First-principles data

When Nb2CAs MAX phase is calculated with HSEsol, the isotropic modulus of rigidity is 150 GPa, the E_iso is 373 GPa, the isotropic Poisson's ratio is 0.242, the single-crystal elastic constant C11 is 396 GPa, the single-crystal elastic constant C12 is 126 GPa and the single-crystal elastic constant C13 is 179 GPa.
When B4C in Cm is calculated with LDA, the isotropic modulus of rigidity is 203 GPa, the E_iso is 482 GPa and the isotropic Poisson's ratio is 0.184. In experiments on B4C (B4C type, R-3m), the Poisson's ratio is 0.207. In experiments on B4C (R-3m), the shear modulus is 188 GPa (ceramic, hot pressed, 21.7 wt% C) and the Young's modulus is 448 GPa (293 K).
We ran PBE on chalcopyrite CdGeAs2 and found that its isotropic modulus of rigidity is 27.1 GPa, its E_iso is 69.4 GPa, its isotropic Poisson's ratio is 0.280, its single-crystal elastic constant C11 is 79.2 GPa, its single-crystal elastic constant C12 is 39.6 GPa and its single-crystal elastic constant C13 is 41.0 GPa. Experiment gives CdGeAs2 (I-42d) a shear modulus of 29.5 GPa, a Young's modulus of 76 GPa, a Poisson's ratio of 0.315, a C11 of 98 GPa (single crystal), a C12 of 59.6 GPa (tetragonal, single crystal, 298 K) and a C13 of 59.6 GPa (single crystal).
We ran HSE06 on Re2C in P6_3/mmc and found that its isotropic modulus of rigidity is 306 GPa, its E_iso is 749 GPa, its isotropic Poisson's ratio is 0.223, its single-crystal elastic constant C11 is 820 GPa, its single-crystal elastic constant C12 is 246 GPa and its single-crystal elastic constant C13 is 218 GPa.
When zinc-blende GaAs in F-43m is calculated with PBEsol, the isotropic modulus of rigidity is 43.2 GPa, the E_iso is 107 GPa, the isotropic Poisson's ratio is 0.242, the single-crystal elastic constant C11 is 109 GPa, the single-crystal elastic constant C12 is 49.3 GPa and the single-crystal elastic constant C13 is 49.3 GPa. In the lab, GaAs (F-43m) shows a shear modulus of 46.6 GPa, a Young's modulus of 116 GPa, a Poisson's ratio of 0.29 (sphalerite), a C11 of 118.8 GPa (zinc blende) and a C12 of 53.2 GPa (zincblende, single crystal, pure).
When LaPO4 in P21/c is calculated with r2SCAN, the isotropic modulus of rigidity is 53.5 GPa, the E_iso is 139 GPa, the isotropic Poisson's ratio is 0.300, the single-crystal elastic constant C11 is 252 GPa, the single-crystal elastic constant C12 is 74.2 GPa and the single-crystal elastic constant C13 is 71.2 GPa. Experimentally, it has a shear modulus of 52 GPa (monazite), a Young's modulus of 133 GPa (polycrystal) and a Poisson's ratio of 0.28 (monazite).
We ran r2SCAN on perovskite NaMnF3 and found that its isotropic modulus of rigidity is 28.8 GPa, its E_iso is 75.7 GPa, its isotropic Poisson's ratio is 0.314, its single-crystal elastic constant C12 is 44.6 GPa, its single-crystal elastic constant C13 is 54.4 GPa and its single-crystal elastic constant C33 is 97.5 GPa.
We ran vdW-DF3-opt2 on bixbyite In2O3 in Ia-3 and found that its isotropic modulus of rigidity is 58.3 GPa, its E_iso is 155 GPa, its isotropic Poisson's ratio is 0.331, its single-crystal elastic constant C11 is 230 GPa, its single-crystal elastic constant C12 is 115 GPa and its single-crystal elastic constant C13 is 115 GPa. When In2O3 (phase not stated) is measured, the Young's modulus is 160.03 GPa (film, 298 K, crystallised by plasma bombardment at -800 V bias, on glass, 30 nm indentation depth, nanoindentation).